At the rev-vdW-DF2 level, monoclinic HfZr4SSe9 (Cm) shows a ΔHf of -1.4 eV per atom.
According to HSEsol, a (010) slab of monoclinic Ba3Sc2Bi4 (C2/m) (9.9 Å film) (remark: doubtful: the k-mesh, or the interpolation on it, may be too coarse) has an IP of 3.8 eV.
According to MACE-MPA-0 (machine-learned potential), a neutral Ge monovacancy (VGe) (site 1 of 7) in monoclinic Sn2Ge7C3 (Cm) (48-atom cell, from the pure elements) has an energy of formation of 0.8 eV.
At the r2SCAN level, tetragonal MgCdHg2Se4 (I-42m) shows a unit cell dimension a of 6.129 Å and a c-axis lattice parameter of 12.14 Å.
According to HSE06, a neutral Ni monovacancy (VNi) in cubic Ni6Zn2C (Fm-3m) (36-atom cell, from the pure elements) (remark: doubtful: it includes the strain energy of another functional's geometry) has an energy of formation of 1.6 eV.
According to r²SCAN+D3(BJ), monoclinic AlInB6N6P2 (C2) has a mass density of 1.633 g/cm³, a mean nearest-neighbor separation of 1.550 Å, a unit cell dimension a of 8.186 Å, a b-axis lattice constant of 18.56 Å, a c-axis lattice parameter of 4.981 Å and a conventional unit cell angle β of 108.6 deg.
According to r²SCAN+SOC, N substituting for C in Sn2Si7C (R3m) (1 in 4) has a DOS within ~0.4 eV of EF of 0.129 states/eV per atom.
According to r²SCAN+SOC, a neutral Sc vacancy in Sc2PdCu (P4/mmm) (32-atom cell, from the pure elements) has an energy of formation of 2.4 eV.
At the PBEsol level, a (110) film of TiMnRhGe (about 13 Å thick, with Sn for the outermost Ge) shows a vacuum work function of 4.4 eV.
According to r²SCAN+rVV10, monoclinic Mg5NiRh5P (C2/m) (middle pair) has a DOS within ~0.4 eV of EF of 0.293 states/eV per atom and a defect–defect interaction energy (negative if attractive) of -0.014 eV.
When undoped CuGe2P3 (phase not stated) is measured, the band gap is 0.9 eV (298 K). At the r2SCAN level, Ge-site Si (SiGe) (site 1 of 2) in monoclinic CuGe2P3 (Cc) (1 in 12) shows a calculated max. energy gap near EF of 0.227 eV and a calculated electronic gap between occupied and empty levels of 0.227 eV.
At the r²SCAN-L level, Hf3Cu4Ge2 (P-62m) shows a volume of 15 Å³/atom.
According to PET-MAD-S 1.6 (machine-learned potential), tetragonal Pd5CuIn4 (P4/mmm) has a volume of 17 Å³/atom.
According to PBEsol, MgHgZn2TeSe3 (Cm) has a directional harmonic mean hole mass ⟨1/mh*⟩⁻¹ of 0.196 m_0 and a mixing enthalpy with respect to I-42m MgHgZn2Se4 and I-42m MgHgZn2Te4 of 8.468 meV/atom.
According to rVV10, neutral interstitial Zr (Zr_i) in trigonal Pt3ZrTeSe7 (P3m1) (36-atom cell, from the pure elements) has an energy of formation of -1.3 eV.
According to r2SCAN, Te-site S (STe) (next to 4 Cd) in orthorhombic Cd3HgTe4 (Amm2) (1 in 16) has a substitution energy E_sub of -0.3 eV.
According to LDA, a (110) slab of tetragonal CaSc4Ga5 (P4/mmm) (9.5 Å film) (remark: doubtful: it includes the strain energy of another functional's geometry) has a surface energy of 1.3 J/m2.
At the rMS-RPBEl level, neutral interstitial Be (Be_i) in trigonal NaLiBe2As2 (P-3m1) (54-atom cell) (remark: doubtful: the moment doesn't fit the electron count, so bands are partly filled on this k-mesh) shows a total spin moment ms of the cell of 0.749 Bohr magnetons and a max. atomic spin moment ms of 0.157 Bohr magnetons.
When Sr2TiO4 (I4/mmm) is measured, the band gap is 3.52 eV (powder, 295 K, diffuse reflectance). According to B3LYP, Ruddlesden-Popper Sr2TiO4 has a calculated max. energy gap near EF of 3.768 eV and a calculated electronic gap between occupied and empty levels of 3.768 eV.
At the MGGAC level, monoclinic SrVO3 (P21/m) shows a max. atomic spin moment ms of 1.013 Bohr magnetons.
According to PET-OMat-S (machine-learned potential), Ag-site Li (LiAg) in tetragonal Ca4MgAg (P4/mmm) (1 in 4) has a substitution energy E_sub of 0.7 eV.
At the r2SCAN level, a (100) slab of MoSi2-type Au2Al (6.7 Å film) shows a surface energy of 1.3 J/m2.
According to HSE06+D3, a sheet of hexagonal KPb2C2O6F (P63/mmc) (2 layers) has a mean nearest-neighbor separation of 1.657 Å, an out-of-plane distance between the outermost atoms of 11.69 Å and an average spacing between adjacent layers of 7.062 Å.
According to optB88-vdW, the (11-20) surface of YZrHCl (R3m) (7.0 Å film) (remark: doubtful: the gap is so narrow that the bands may be crossed or inverted) has a calculated direct gap Eg,dir of 0.139 eV.